At the SG4 level, Hg2ZnSTe2 in P3m1 shows a Voigt–Reuss–Hill shear modulus of 13.45 GPa, a Young's modulus E in the Hill approximation of 36.76 GPa, an elastic stiffness c11 of 61.23 GPa, an elastic stiffness c12 of 35.22 GPa, an elastic stiffness c13 of 34.57 GPa and an elastic stiffness c33 of 86.14 GPa.

According to r²SCAN, TaKO3 in Pm-3m has a Voigt–Reuss–Hill shear modulus of 135.3 GPa, a Young's modulus E in the Hill approximation of 334.0 GPa, an elastic stiffness c11 of 462.1 GPa, an elastic stiffness c12 of 82.84 GPa and an elastic stiffness c44 of 107.7 GPa. Measurements on it find a shear modulus of 124 GPa, a Young's modulus of 316 GPa, a C11 of 431 GPa (cubic, single crystal, 298 K), a C12 of 102.7 GPa (cubic perovskite, single crystal, Brillouin scattering) and a C44 of 107.1 GPa.

At the CHGNet 0.3.0 (machine-learned potential) level, BaHfSb2O8 in P-3m1 shows a Voigt–Reuss–Hill shear modulus of 6.62 GPa, a Young's modulus E in the Hill approximation of 19.01 GPa, an elastic stiffness c11 of 68.90 GPa, an elastic stiffness c12 of 57.21 GPa, an elastic stiffness c13 of 29.01 GPa and an elastic stiffness c33 of 73.55 GPa.

At the MACE-MPA-0 (machine-learned potential) level, BiNa2Cs in Fm-3m shows a Voigt–Reuss–Hill shear modulus of 10.14 GPa, a Young's modulus E in the Hill approximation of 26.14 GPa, an elastic stiffness c11 of 36.05 GPa, an elastic stiffness c12 of 12.88 GPa, an elastic stiffness c44 of 9.28 GPa and a ν_VRH of 0.288.

According to PET-OMat-S (machine-learned potential), Ti5Sc3C8 in R-3m has a Voigt–Reuss–Hill shear modulus of 118.6 GPa, a Young's modulus E in the Hill approximation of 297.5 GPa, an elastic stiffness c11 of 353.0 GPa, an elastic stiffness c12 of 125.9 GPa, an elastic stiffness c13 of 126.7 GPa and an elastic stiffness c33 of 351.3 GPa.

At the SevenNet-0 (machine-learned potential) level, Zr4C3O in R-3m shows a Voigt–Reuss–Hill shear modulus of 103.6 GPa, a Young's modulus E in the Hill approximation of 269.8 GPa, an elastic stiffness c11 of 377.5 GPa, an elastic stiffness c12 of 156.3 GPa, an elastic stiffness c13 of 157.6 GPa and an elastic stiffness c33 of 344.9 GPa.

At the EAM (force field) level, Ag3Au2Pd4 in C2/m shows a Voigt–Reuss–Hill shear modulus of 38.64 GPa, a Young's modulus E in the Hill approximation of 107.1 GPa, a ν_VRH of 0.386, a longitudinal sound speed in the polycrystalline material of 3.948 km s⁻¹, a shear sound speed (polycrystalline) of 1.703 km s⁻¹ and a θ_D^el of 228.1 K.

According to GGA-PBEsol, CdPo in F-43m has a Voigt–Reuss–Hill shear modulus of 11.24 GPa, a Young's modulus E in the Hill approximation of 30.54 GPa, an elastic stiffness c11 of 44.80 GPa, an elastic stiffness c12 of 31.47 GPa, an elastic stiffness c44 of 15.95 GPa and a ν_VRH of 0.358.

At the rVV10 level, ordered Si0.5Ge0.5S2 in P-3m1 shows a Voigt–Reuss–Hill shear modulus of 26.32 GPa, a Young's modulus E in the Hill approximation of 65.62 GPa, an elastic stiffness c11 of 161.4 GPa, an elastic stiffness c12 of 43.07 GPa and an elastic stiffness c13 of 11.86 GPa.

According to GGA-PBEsol, ordered Mg0.25Cd0.25Zn0.25Hg0.25Se in Pmm2 has a Voigt–Reuss–Hill shear modulus of 17.00 GPa, a Young's modulus E in the Hill approximation of 46.14 GPa, a ν_VRH of 0.357, a longitudinal sound speed in the polycrystalline material of 3.669 km s⁻¹ and a shear sound speed (polycrystalline) of 1.732 km s⁻¹.

According to SevenNet-0 (machine-learned potential), CuPdSbSeS in Cmc2_1 has a Voigt–Reuss–Hill shear modulus of 10.10 GPa, a Young's modulus E in the Hill approximation of 28.82 GPa, a ν_VRH of 0.427, a longitudinal sound speed in the polycrystalline material of 3.488 km s⁻¹, a shear sound speed (polycrystalline) of 1.248 km s⁻¹ and a θ_D^el of 153.9 K.

According to LDA, Ba3GeO in Pm-3m (constrained to the Ba3SnO lattice) has a Voigt–Reuss–Hill shear modulus of 26.19 GPa, a Young's modulus E in the Hill approximation of 64.33 GPa, an elastic stiffness c11 of 79.98 GPa, an elastic stiffness c12 of 19.18 GPa, an elastic stiffness c44 of 23.71 GPa and a ν_VRH of 0.228.

At the PET-OMat-S (machine-learned potential) level, Cr5Mn3 in Im-3m shows a Voigt–Reuss–Hill shear modulus of 98.75 GPa, a Young's modulus E in the Hill approximation of 252.7 GPa, an elastic stiffness c11 of 336.5 GPa, an elastic stiffness c12 of 117.9 GPa, an elastic stiffness c44 of 92.29 GPa and a ν_VRH of 0.279.

According to SG4, ordered Ba0.5Sr0.5Sc2O4 in P-31m has a Voigt–Reuss–Hill shear modulus of 15.84 GPa, a Young's modulus E in the Hill approximation of 44.68 GPa, an elastic stiffness c11 of 115.1 GPa, an elastic stiffness c12 of 104.9 GPa and an elastic stiffness c13 of 53.67 GPa.

According to GGA-PBEsol, AlZn2AgSe4 in Pm has a Voigt–Reuss–Hill shear modulus of 20.16 GPa, a Young's modulus E in the Hill approximation of 54.40 GPa, a ν_VRH of 0.349, a longitudinal sound speed in the polycrystalline material of 4.106 km s⁻¹, a shear sound speed (polycrystalline) of 1.978 km s⁻¹ and a θ_D^el of 231.4 K.

According to SevenNet-0 (machine-learned potential), Ni5VAs in P4/mmm has a Voigt–Reuss–Hill shear modulus of 55.65 GPa, a Young's modulus E in the Hill approximation of 152.4 GPa, an elastic stiffness c11 of 227.7 GPa, an elastic stiffness c12 of 171.4 GPa, an elastic stiffness c13 of 174.1 GPa and an elastic stiffness c33 of 254.1 GPa.

At the PET-OMat-S (machine-learned potential) level, Ag8Co in I4/mmm shows a Voigt–Reuss–Hill shear modulus of 22.54 GPa, a Young's modulus E in the Hill approximation of 62.44 GPa, an elastic stiffness c11 of 129.6 GPa, an elastic stiffness c12 of 57.94 GPa, an elastic stiffness c13 of 83.68 GPa and an elastic stiffness c33 of 105.1 GPa.

At the PET-MAD-S 1.6 (machine-learned potential) level, Ta3HfBe8 in Fmmm shows a Voigt–Reuss–Hill shear modulus of 121.1 GPa, a Young's modulus E in the Hill approximation of 285.5 GPa, a ν_VRH of 0.179, a longitudinal sound speed in the polycrystalline material of 5.716 km s⁻¹, a shear sound speed (polycrystalline) of 3.576 km s⁻¹ and a θ_D^el of 518.1 K.

According to PET-OMat-S (machine-learned potential), Ta2Nb2Ru5 in Immm has a Voigt–Reuss–Hill shear modulus of 81.48 GPa, a Young's modulus E in the Hill approximation of 218.3 GPa, a ν_VRH of 0.340, a longitudinal sound speed in the polycrystalline material of 5.244 km s⁻¹, a shear sound speed (polycrystalline) of 2.583 km s⁻¹ and a θ_D^el of 343.3 K.

According to MACE-MPA-0 (machine-learned potential), Fe3Ni in R-3m has a Voigt–Reuss–Hill shear modulus of 74.72 GPa, a Young's modulus E in the Hill approximation of 197.6 GPa, an elastic stiffness c11 of 319.8 GPa, an elastic stiffness c12 of 136.2 GPa, an elastic stiffness c13 of 103.3 GPa and an elastic stiffness c33 of 345.1 GPa.

According to PET-OMat-S (machine-learned potential), CuPt8 in I4/mmm (constrained to the Rh8Cu lattice) has a Voigt–Reuss–Hill shear modulus of 95.71 GPa, a Young's modulus E in the Hill approximation of 264.5 GPa, an elastic stiffness c11 of 532.6 GPa, an elastic stiffness c12 of 253.3 GPa, an elastic stiffness c13 of 333.6 GPa and an elastic stiffness c33 of 444.6 GPa.

According to SevenNet-0 (machine-learned potential), Cr4W4Ta in I4/mmm has a Voigt–Reuss–Hill shear modulus of 38.68 GPa, a Young's modulus E in the Hill approximation of 110.7 GPa, an elastic stiffness c11 of 301.7 GPa, an elastic stiffness c12 of 251.3 GPa, an elastic stiffness c13 of 245.4 GPa and an elastic stiffness c33 of 344.1 GPa.

At the PET-OMAD-S (machine-learned potential) level, RhOsLa2Si4 in Amm2 shows a Voigt–Reuss–Hill shear modulus of 68.99 GPa, a Young's modulus E in the Hill approximation of 173.4 GPa, a ν_VRH of 0.256, a longitudinal sound speed in the polycrystalline material of 5.238 km s⁻¹, a shear sound speed (polycrystalline) of 2.998 km s⁻¹ and a θ_D^el of 375.1 K.

According to PET-OMat-S (machine-learned potential), W4NbMo5 in P4/mmm has a Voigt–Reuss–Hill shear modulus of 121.0 GPa, a Young's modulus E in the Hill approximation of 314.2 GPa, an elastic stiffness c11 of 454.1 GPa, an elastic stiffness c12 of 165.5 GPa, an elastic stiffness c13 of 163.0 GPa and an elastic stiffness c33 of 449.1 GPa.